First-principles data

Crystal, Symmetry, Method, Mean atomic volume [Å³/atom], experimental value
hafnium titanium nitride Hf3TiN5, Cmcm, r2SCAN meta-GGA, 11.6, -
nickel gallium antimonide Ni3Ga2Sb4, C2/m, r²SCAN+rVV10, 18.6, -
calcium magnesium oxide CaMgO2, Pmn21, r2SCAN meta-GGA, 12.7, -
GaSiAsO5, P21/c, r²SCAN+rVV10, 13.8, -
ZnRh2SiS6, C2/m, r²SCAN+rVV10, 17.8, -
copper scandium oxide Cu2Sc2O5, P21/m, r²SCAN+U, 11.7, Cu2Sc2O5 (Pna21): volume = 11.26 Å³/atom (diffraction)
Li3CaAgSeI4, P3m1, r2SCAN meta-GGA, 31.7, -
YSnVS5, P21/m, r²SCAN+rVV10, 21.4, -
BaGa2GeTe5, Pc, r2SCAN meta-GGA, 35.3, -
Fe3CoB3, I-4m2, r2SCAN meta-GGA, 8.6, -
copper platinum oxide Cu7PtO6, C2/m, r²SCAN+U, 12.3, -
pyrite-type NiS2, Pa-3, r²SCAN+rVV10, 15.1, "volume = 15.24 Å³/atom (135 K, diffraction)"